| crystal | space group | system | method | remark | result | experimental value |
|---|---|---|---|---|---|---|
| Cd₆TeS₄Se | #8 | - | Stillinger-Weber (force field) | - | polycrystalline shear modulus in the Voigt-Reuss-Hill approximation 34.90 GPa; Young's modulus E in the Hill approximation 86.78 GPa; highest Γ-point phonon frequency of the simulation cell 373.7 1/cm; mixing energy relative to Cd₆S₅Se and Cd₆Te₅Se in the P31m structure 11.48 meV atom⁻¹; isotropic Poisson ratio (VRH) 0.243; vL (polycrystal) 4.431 km/s | - |
| CaSn₂S₃ | #139 | - | DFT (LDA) | - | enthalpy of formation -1.12 eV atom⁻¹ | - |
| Ca2Zr3O8 | C2/m | - | PBE0 | - | calculated smallest valence-to-conduction band gap at the same k-point 6.372 eV; polycrystalline shear modulus in the Voigt-Reuss-Hill approximation 52.61 GPa; Young's modulus E in the Hill approximation 137.9 GPa; isotropic Poisson ratio (VRH) 0.311; vL (polycrystal) 6.667 km/s; vt (polycrystal) 3.494 km/s | - |
| Sn₃GeTe₄ | #221 | - | DFT (r2SCAN) | - | enthalpy of formation -0.17 eV atom⁻¹ | - |
| Ca4H6BrCl | C2/m | +1.5% biaxial strain in the (010) plane, other dimensions held | r2SCAN+D3(BJ) | - | static dielectric constant ε0 13.6 | - |
| ScLaO₃ | #15 | - | HSE06+BSE | - | n at 589 nm including e–h interaction 2.193 | ScLaO3 (Pnma): refractive index 2.11 (film, ellipsometry at 400 nm) |
| D1a WNi₄ | - | ε_[110] = +1.2%, uniaxial | MEAM (force field) | - | average volume per atom 11.7 Å³/atom | unstrained WNi4 (I4/m): volume 11.67 Å³/atom (diffraction) |
| VSe | #194 | ε_[0001] = -2%, uniaxial | DFT (PBEsol) | not the ground state | DOS within ~0.2 eV of EF 0.873 states/eV per atom; Fermi velocity averaged over the Fermi surface 2.280 10⁵ m/s; spin polarisation of the electronic states near the Fermi level 38.39 %; maximum atom-resolved spin moment 1.797 μB; E(ε) − E(0) 1.241 meV atom⁻¹; σ (uniaxial, tension positive) -1.684 GPa | - |
| RuAgBi2O6 | R3 | - | DFT (PBEsol) | - | DOS within ~0.2 eV of EF 0.521 states/eV per atom; spin polarisation of the electronic states near the Fermi level -14.95 %; polycrystalline shear modulus in the Voigt-Reuss-Hill approximation 21.65 GPa; Young's modulus E in the Hill approximation 59.42 GPa; second-order elastic constant C11 160.2 GPa; second-order elastic constant C12 127.0 GPa | - |
| Zr₃Sc₃Ru₂Pd₄ | #139 | (110) biaxial strain, ε = -0.8% | r2SCAN+SOC | - | calculated bandgap energy 0.00 eV | - |
| WPd₄ | #87 | - | rMS-RPBEl | - | calculated bandgap energy 0.00 eV | - |
| Pt₃Ag₅ | #166 | - | PET-OMAD-S (machine-learned potential) | - | enthalpy of formation 0.00 eV atom⁻¹ | - |
| Y₂ZrN₃ | #164 | pressure: 12 GPa | hybrid DFT (HSE06) | - | average volume per atom 12.8 Å³/atom | - |
| BaLiIn₃ | #119 | - | DFT (PBEsol) | without LO-TO splitting | highest phonon wavenumber at q = 0 (without LO–TO splitting) 280 1/cm | - |
| Ca₄N₂ClI | #166 | under biaxial strain of +2.4% in the (11-20) plane, other dimensions fixed | hybrid DFT (HSE06) | - | lowest zone-centre optic mode frequency (negative when imaginary) 53.02 1/cm | - |
| Ti₄PdPt₃Ge₄ | #215 | - | PET-MAD-S 1.6 (machine-learned potential) | - | average volume per atom 17.5 Å³/atom | - |